First-principles data

TiHfN2O (No. 107) by LDA -> calculated band gap 0.90 eV
CoTi2N (No. 63) by HISS -> calculated band gap 0.00 eV
Mn4Rh4BiSb3 (P-43m) by WC -> net moment 1.09 μB per atom
HgZn4Se3Te2 (R3m) by PET-MAD-S 1.6 (machine-learned potential) -> lowest optical phonon at the zone centre (negative if imaginary) 23.27 cm⁻¹
In2ScYN4 (No. 160) by MS-PBEl -> hole mass (harmonic mean over directions) 0.419 m_e
Ni6Ge2Si (P-6) by r²SCAN -> density of states within about 0.2 eV of the Fermi level 0.340 states/eV per atom
VY4P2Se (No. 10) by PBEsol -> lowest optical phonon at the zone centre (negative if imaginary) 56.23 cm⁻¹
BeCd3Te3Se (R3m) by BEEF-vdW -> hole mass (harmonic mean over directions) 0.303 m_e, shear modulus (Hill average) 16.28 GPa, Young's modulus (Hill average) 42.90 GPa, highest zone-centre vibration of the computed cell 392.0 cm⁻¹, energy of mixing from BeCd3Se4 and BeCd3Te4 in the P-43m structure 10.89 meV/atom, Poisson's ratio (Hill average) 0.318
NaRb2TlCl6 (R-3) by SG4 (remark: doubtful) -> hole mass (harmonic mean over directions) 1.966 m_e
C2H3AuClN (No. 11) by optB86b-vdW -> calculated smallest direct gap 3.553 eV
MoW2N6 (C222), at 1.5 GPa by HSE03+SOC -> calculated smallest direct gap 1.429 eV
ScFrSe2 (No. 166) by r²SCAN+D3(BJ)-ATM -> mean electron mass 0.53 electron masses
L12 Fe3Pt (Pm-3m), -1.2% biaxial strain in the (110) plane by r²SCAN+rVV10 -> density of states within about 0.2 eV of the Fermi level 0.831 states/eV per atom, mean Fermi velocity 3.270 10⁵ m/s, spin polarisation near the Fermi level -73.80 %, largest spin moment on one atom 3.087 μB, energy relative to the unstrained cell -1.535 meV/atom, mean in-plane stress, positive in tension 0.273 GPa [experiment: unstrained Fe3Pt (Cu3Au type, Pm-3m): ordered moment = 2.7 μB (for Fe, 4.2 K, atomically ordered)]
Al2InP2Sb (No. 156) by LDA -> volume 24.1 Å³ per atom
TlCs4F5 (No. 79) by PBEsol -> lowest optical phonon at the zone centre (negative if imaginary) 29.96 cm⁻¹, mean electronic relative permittivity 2.688, long-wavelength refractive index (mean over directions) 1.639, birefringence (extraordinary less ordinary index) 0.000
In4PAs2Sb (No. 160) by PBEsol -> bulk modulus 53 GPa
Bi4As2TeSe3 (No. 8) by MACE-MPA-0 (machine-learned potential) -> lowest optical phonon at the zone centre (negative if imaginary) 31.76 cm⁻¹
silicon carbide (No. 156), uniaxial strain ε = -1.5% along [11-20] by PET-OMAD-S (machine-learned potential) (remark: without LO-TO splitting) -> top optical phonon 916 cm⁻¹ [experiment: unstrained SiC (3-layer polytype, F-43m): highest zone-centre phonon = 795 cm⁻¹ (Raman)]
NbNaS3 (No. 38) by r²SCAN -> lowest optical phonon at the zone centre (negative if imaginary) -46.66 cm⁻¹
Co3FeB2 (No. 42) by MACE-MPA-0 (machine-learned potential) -> energy of formation -0.28 eV per atom
Al5GaP5As (No. 8) by PET-OMAD-S (machine-learned potential) -> volume 20.8 Å³ per atom
WCdS4 (No. 88) by mBEEF -> volume 29.0 Å³ per atom
Ag4CdCaS4 (No. 12) by PET-OMAD-S+D3(BJ) (machine-learned potential) -> volume 18.7 Å³ per atom
B2 HfRu by PET-OMAD-S (machine-learned potential) -> bulk modulus 196 GPa